First-principles data

[rVV10] CeRu4Sb12 [Im-3]: unit-cell edge length a = 9.483 Å; vs measured: a = 9.266 Å (filled skutterudite)
[PBE+D3] elpasolite AgBiBr6Cs2: unit-cell edge length a = 11.305 Å; vs measured: a = 11.271 Å (double perovskite)
[rVV10] HgF [I4/mmm]: unit-cell edge length a = 3.697 Å, cell parameter along the c axis = 11.124 Å; vs measured: a = 3.673, c = 10.884 Å
[GGA-PBE] AsZn [Pbca]: unit-cell edge length a = 5.754 Å, b = 7.323 Å, cell parameter along the c axis = 7.643 Å; vs measured: a = 5.661, b = 7.277, c = 7.56 Å (100 K, diffraction, on the paper's own axes)
[rVV10] γ-Ge3N4 [Fd-3m]: unit-cell edge length a = 8.385 Å; vs measured: a = 8.213 Å (γ, spinel)
[revPBE] F4OW [P-1] (remark: it relaxed far from the starting structure): unit-cell edge length a = 6.659 Å, b = 10.290 Å, cell parameter along the c axis = 10.481 Å, lattice angle α = 108.78 deg, ∠(a, c) = 90.75 deg, γ = 90.06 deg
[rVV10] L21 HfRu2Sn: unit-cell edge length a = 6.491 Å
[r2SCAN+rVV10] Tl2TeBr6 [P4/mnc]: unit-cell edge length a = 7.280 Å, cell parameter along the c axis = 10.987 Å; vs measured: a = 7.468 Å (X-ray powder diffraction)
[HSE06+D3] Pd2ZrGa [Fm-3m]: unit-cell edge length a = 6.308 Å; vs measured: a = 6.375 Å (polycrystal, powder XRD)
[DFT-LDA] monazite-type O4SeSr: unit-cell edge length a = 6.737 Å, b = 7.211 Å, cell parameter along the c axis = 8.491 Å, ∠(a, c) = 127.05 deg; vs measured: b = 7.34 Å (single crystal, single-crystal X-ray diffraction, on the paper's own axes)
[r²SCAN] antifluorite K2O [Fm-3m]: unit-cell edge length a = 6.363 Å; vs measured: a = 6.436 Å (anti-fluorite, 298 K)
[HSE06+D3] bowieite (Rh2S3): unit-cell edge length a = 8.347 Å, b = 5.910 Å, cell parameter along the c axis = 6.070 Å; vs measured: a = 8.462, b = 5.985, c = 6.138 Å (diffraction, on the paper's own axes)
[LAK] half-Heusler BiGdPd: unit-cell edge length a = 6.880 Å; vs measured: a = 6.691 Å (300 K, powder X-ray diffraction)
[MS2] orthorhombic B2Os: unit-cell edge length a = 2.850 Å, b = 4.649 Å, cell parameter along the c axis = 4.080 Å; vs measured: a = 4.684, b = 2.871, c = 4.075 Å (on the paper's own axes)
[r²SCAN] spinel CoCr2O4: unit-cell edge length a = 8.315 Å; vs measured: a = 8.32 Å (spinel)
[r2SCAN+rVV10] CsCl-type AlRu: unit-cell edge length a = 2.976 Å; vs measured: a = 2.992 Å (quoted from Fleischer et al.)